Formula, Space group, System, Theory, Remark, Net moment [μB per atom], experiment
MnCu6Fe2F18, #150, -, PBE+U, -, 0.41, -
La2Co3, Cmce, +1% biaxial strain in the (001) plane, PBE, -, 0.38, -
Cu2MnSn, Cmcm, -2.25% biaxial strain in the (100) plane, optB88-vdW, -, 0.86, "unstrained Cu2MnSn (L21, Fm-3m): saturation moment per atom = 1.03 μB (spontaneous magnetisation at 4.2 or 5 K)"
RhCo4Ni, P3m1, -, BLYP, -, 1.28, -
LiCo3O6, #12, +1% biaxial strain parallel to (001), PBEsol, -, 0.20, -
Cs4CdNi3F12, #166, +2.4% biaxial strain parallel to (0001), r2SCAN, -, 0.30, -
double perovskite Ba2CaOsO6, -, -1% biaxial strain parallel to (111), WC, not the ground state, 0.15, -
YFe6Ga6, #71, at the lattice parameters of HfFe6Ga6, LDA, -, 0.68, "unstrained YFe6Ga6 (alloy, I4/mmm): saturation moment per atom = 0.6615 μB (magnetization)"
La2CuTiO6, #225, -, RPBE, -, 0.00, -
CaLi9Co2, P6/mmm, -, PBE, -, 0.25, -
CrBr3, -, ultrathin sheet, PW91, -, 0.75, -
Mn2GaAlGe2, #99, -0.8% biaxial strain parallel to (110), PBE, -, 0.58, -
kagome FeGe, -, spins antiparallel between neighbouring (0001) planes, PBEsol, -, 0.00, "FeGe (cubic B20, P213): saturation moment per atom = 0.5 μB"
Na2MnP2O8, P4bm, -, PBE+U, -, 0.23, -
NiFe, #221, -, r2SCAN, -, 1.92, "Fe0.5Ni0.5 (alloy, Fm-3m): saturation moment per atom = 1.65 μB (magnetisation)"
CdMnTe2, #164, -, PBE+SOC, -, 1.21, -